DFT results

| compound | space group | theory | volume [Å³/atom] | measured |
|---|---|---|---|---|
| orthorhombic PbSb | Cmcm | r²SCAN+rVV10 | 31.0 | - |
| Zn2SnSiN4 | Pmn21 | r²SCAN+rVV10 | 11.7 | - |
| rhombohedral CsPt₂Se₃ | R3̄m | r²SCAN+rVV10 | 27.9 | - |
| tetragonal Ac₂CuO₄ | I4/mmm | DFT (r2SCAN) | 14.6 | - |
| hexagonal V₄GaC₃ | P6₃/mmc | DFT (r2SCAN) | 10.3 | - |
| Gd2Y3Sc27O48 | R-3 | DFT (r2SCAN) | 12.4 | - |
| orthorhombic PdSn₃O₈ | Cmmm | r²SCAN+rVV10 | 11.7 | - |
| cubic PdAsSe | P2₁3 | DFT (r2SCAN) | 19.3 | volume = 18.87 Å³/atom (diffraction) |